First-principles data

crystal & space group & case & method & remark & result & experiment \\
\hline
Y$_{2}$N & R$\bar{3}$m & - & HSE & without LO-TO splitting & top zone-centre optical mode 387 1/cm & - \\
hexagonal YSi$_{2}$ & - & uniaxial [1$\bar{1}$00] strain of +2.4% & SCAN+rVV10 & - & cell volume per atom 18.7 Å3/atom & unstrained YSi2 (P6/mmm): volume = 17.71 Å³/atom (diffraction) \\
CaBiN & Pmmn & - & LDA & doubtful: it includes the strain energy of another functional's geometry & enthalpy of formation -0.65 eV/atom & - \\
Al$_{7}$As$_{5}$Sb$_{2}$ & R3m & external pressure of 3 GPa & r²SCAN & without LO-TO splitting & top zone-centre optical mode 402 1/cm & - \\